Simulation summary

Task: estimate the r2SCAN result for the (101) face of hardystonite (Ca<sub>2</sub>ZnSi<sub>2</sub>O<sub>7</sub>).
Answer: E<sub>vac</sub> − E<sub>VBM</sub> 6.1 eV

Q: What does r2SCAN+rVV10 give for the (01-12) face of barium zinc oxide (BaZnO<sub>2</sub>) [P3<sub>1</sub>21]?
A: The E<sub>vac</sub> − E<sub>VBM</sub> is 4.5 eV.

Task: estimate the r2SCAN+rVV10 result for the (010) face of beryllium indium fluoride (BeInF<sub>3</sub>) [Pca2<sub>1</sub>].
Answer: E<sub>vac</sub> − E<sub>VBM</sub> 4.2 eV

Task: estimate the r2SCAN+rVV10 result for the LaSCl(0001) surface [R-3m].
Answer: E<sub>vac</sub> − E<sub>VBM</sub> 6.4 eV

Task: estimate the r2SCAN+rVV10 result for the (0001) face of lithium zirconium nitride (Li<sub>2</sub>ZrN<sub>2</sub>) [P-3m1].
Answer: E<sub>vac</sub> − E<sub>VBM</sub> 2.5 eV

Experimentally, MoS2 (2H monolayer, P63/mmc) has an ionisation energy of 6.02 eV (monolayer, UPS).
Task: estimate the r2SCAN+D4 result for the (0001) surface of 2H-MoS2 [P63/mmc].
Answer: E<sub>vac</sub> − E<sub>VBM</sub> 5.7 eV

Task: estimate the PBE result for the (0001) face of barium calcium antimonide (BaCa<sub>4</sub>Sb<sub>3</sub>) [P-31m].
Answer: E<sub>vac</sub> − E<sub>VBM</sub> 1.8 eV

Q: What does r2SCAN+rVV10 give for the (0001) face of thallium scandium indium sulfide (TlSc<sub>2</sub>InS<sub>4</sub>) [R-3m]?
A: The E<sub>vac</sub> − E<sub>VBM</sub> is 5.1 eV.